Computed values

Li3Nb4O7F in No. 186 | HSE06 | net magnetization: 0.00 μ_B/atom
GaAlN2 in No. 26, temperature: 300, bands: hse06, carriers: holes, doping: 19 | strained cells' stresses (r2SCAN) | longitudinal elastic constant supplied to AMSET: 367 GPa
SrBi2O6 in No. 162 | HSE06 | theoretical band-gap energy: 2.77 eV [experiment: optical gap = 1.93 eV (diffuse reflectance)]
Y2Sn2O5S2 in No. 139 | G0W0@r2SCAN | onset energy of fast electron-initiated impact ionization (G0W0): 8.8 eV | one-shot GW band gap adopted for the impact-ionization rate calculation: 2.57 eV | G0W0 onset of fast hole-initiated impact ionisation: 7.2 eV | one-shot GW lifetime of electrons 15 eV above the bottom of the conduction band: 1.05 fs
Zn10Ni3O16 in No. 12, (111) surface, NSP calculation | r²SCAN | surface energy: 1.18 J/m²
selenium dioxide (SeO2) in No. 148 | r2SCAN+rVV10 | cell volume per atom: 14.6 Å³ per atom [experiment: SeO2 (P42/mbc): volume = 14.75 Å³/atom (286 K, diffraction)]
Sc5Si6 in No. 65 | r²SCAN | ρ(300 K) for 8 nm × 8 nm wire (r2SCAN, SOC-corrected where applicable): 19.0 μΩ cm | electron Drude lifetime τ_D at T = 300 K from r2SCAN, with spin–orbit correction if any: 17.6 fs | r2SCAN Ziman electron-phonon resistivity at 77 K, SOC-corrected where applicable: 2.35 μΩ cm | r2SCAN plasma energy including any spin-orbit correction: 3.33 eV | relative increase in electron-phonon resistivity with temperature at 300 K in r²SCAN (spin-orbit correction included, if any): 0.404 % per K | r2SCAN electrical resistivity anisotropy ratio (max/min, including any SOC correction): 4.33
HfO2 in Pbca | r²SCAN | net magnetization: 0.00 μ_B/atom
Al5BO5 in No. 146 | r²SCAN | net magnetization: 0.00 μ_B/atom
Sr3WO6 in P21/c, temperature: 300 | r2SCAN+U | phonon thermal conductivity κ_ph in the direction where it is highest, from the Boltzmann equation with r2SCAN+U at 300 K: 1.94 W m-1 K-1 | average lattice thermal conductivity of the isotopically pure crystal at 300 K (BTE, r2SCAN+U): 1.80 W m-1 K-1 | Γ_4ph/Γ_total of heat-carrying phonons at 300 K (r2SCAN+U, BTE): 18.8 % | r2SCAN+U BTE phonon MFP at 50% thermal conductivity accumulation at 300 K: 13.8 nm | a-axis lattice thermal conductivity κ_lat at 300 K (r2SCAN+U, phonon BTE): 1.71 W m-1 K-1 | b-axis κ_L at 300 K from the phonon BTE with r2SCAN+U: 1.76 W m-1 K-1
MgZn3O4 in P63mc, temperature: 300 | r²SCAN | max. principal κ_L (300 K, BTE, r2SCAN): 32.41 W m-1 K-1 | r2SCAN-BTE orientationally averaged lattice thermal conductivity at 300 K in the isotopically pure limit: 31.56 W m-1 K-1 | four-phonon scattering rate of heat-carrying phonons normalized to their total rate at 300 K (Boltzmann equation, r2SCAN functional): 8.4 % | κ-weighted median phonon MFP (r2SCAN, BTE, 300 K): 171.5 nm | κ_lat along the a axis at 300 K from the phonon Boltzmann equation in r2SCAN: 27.98 W m-1 K-1 | κ_ph(300 K) parallel to b from the Peierls–Boltzmann equation at the r²SCAN level: 27.98 W m-1 K-1
Au2SnSb in Pmn21 | r²SCAN | bulk modulus: 82 GPa